Simulation summary

- hexagonal Mg$_{2}$Ni: PET-OMat-S (machine-learned potential) enthalpy of formation -0.2 eV atom⁻¹ [experiment: formation enthalpy -39.7 kJ/mol (by calorimetry)]
- Au2NiSn3 in R-3c: LDA (remark: doubtful: it includes the strain energy of another functional's geometry) enthalpy of formation -0.2 eV atom⁻¹
- ordered Li$_{2}$MgSi$_{0.5}$Ge$_{0.5}$O$_{4}$ in Pm, no. 6: MACE-MPA-0 (machine-learned potential) enthalpy of formation -2.5 eV atom⁻¹
- YScInN3 in Cmmm: PBEsol (remark: doubtful: it includes the strain energy of another functional's geometry) enthalpy of formation -1.2 eV atom⁻¹
- Cu$_{2}$IN in I$\bar{4}$m2, no. 119: PBE (remark: doubtful: it includes the strain energy of another functional's geometry) enthalpy of formation 0.4 eV atom⁻¹
- Cd5S4Te in I-4m2: PBE enthalpy of formation -0.6 eV atom⁻¹
- AgAlCu in Imm2, no. 44: PBEsol (remark: doubtful: it includes the strain energy of another functional's geometry) enthalpy of formation -0.1 eV atom⁻¹
- B1 LuSe: PBE+D3 enthalpy of formation -1.6 eV atom⁻¹